First-principles data

| Formula | Symmetry | Theory | Result | experiment |
|---|---|---|---|---|
| güggenite (Cu₂MgO₃) | - | LDA | volume 10 Å³ per atom | volume = 9.94 Å³/atom (diffraction) |
| ZrNbW2N4 | Pmm2 | PBEsol | density of states within about 0.2 eV of the Fermi level 0.281 states/eV per atom; shear modulus (Hill average) 189.9 GPa; Young's modulus (Hill average) 482.1 GPa; Poisson's ratio (Hill average) 0.269; longitudinal speed of sound in a polycrystal 7.059 km/s; transverse speed of sound in a polycrystal 3.966 km/s | - |